Computed values

Compound, Symmetry, Method, Remark, Calculated Eg [eV], measured
Ag3PSe4, "Pmn21, orthorhombic", DD-r²SCANH with spin-orbit coupling, -, 1.5, -
chalcopyrite ZnSnAs2, I-42d, HSE06+D3, -, 0.9, band gap 0.7 eV
Na4GaAl2Si3O12Cl, "Cc, monoclinic", HSE, -, 6.3, -
CaBi2Se4, "R-3m, rhombohedral", G0W0 with spin-orbit coupling, -, 1.0, -
Y5P4Se, Immm, r²SCAN, -, 0.0, -
NaCd2InTe4, I-42m, DD-r²SCANH with spin-orbit coupling, -, 1.9, -
Sc3BO6, Cmc21, r²SCAN+rVV10, -, 4.3, -
α-PdBi2, C2/m, r²SCAN+rVV10, -, 0.0, "band gap 0 eV (α, a metal, no gap)"
SrAu2GeS4, "I222, orthorhombic", HSE, -, 1.5, -
CaGe3Se4, "R3m, rhombohedral", r²SCAN+rVV10, -, 0.9, -
ordered Mg0.75Zn0.25S, "P-43m, cubic", DD-r²SCANH with spin-orbit coupling, -, 5.1, -
MgNbAg, "P4/nmm, tetragonal", r²SCAN, -, 0.0, -
NaO3, "Imm2, orthorhombic", r²SCAN+U, -, 1.7, -
K2Mg3SiP4, "C222, orthorhombic", HSE, -, 2.0, -
Zn3Al2Te6, C2, r²SCAN, -, 1.9, -
Li7NbO6, "P1, triclinic", HSE, -, 5.5, -
HgCrTeO6, C2/c, HSE, -, 2.9, -
chalcopyrite MgSiAs2, -, DD-RSH-CAM with spin-orbit coupling, -, 1.9, band gap 1.83 eV
ScNbNi2Pb2, "R3m, rhombohedral", HSE, -, 0.5, -
zircon-type NbBO4, -, r²SCAN, -, 3.1, -
ErInO3, P63cm, r²SCANh, 4f levels left out, 3.4, -
AlTi2O5, "Cmcm, orthorhombic", r²SCAN, -, 0.0, -
TlAgCd2Se4, "Cm, monoclinic", HSE, -, 0.1, -
Bi3AsSe3, "P21/m, monoclinic", HSE, -, 0.9, -
chalcopyrite CuGaTe2, "I-42d, tetragonal", HSE, -, 1.4, band gap 1.23 eV (chalcopyrite)
BiTa3O9, Pnma, HSE, -, 4.2, -
Zn2MnTa2O8, C2/c, HSE, -, 4.1, -
CaHf15O31, P1, HSE, -, 4.9, -
NaMgScMoO6, "P21, monoclinic", HSE, -, 4.2, -
TbAgSb2, P4/nmm, r²SCAN, 4f levels left out, 0.0, -
Nd2CF2, "P-3m1, trigonal", HSE, 4f levels left out, 1.6, -
MnCo2Al4, "I4/mmm, tetragonal", r²SCAN, -, 0.0, -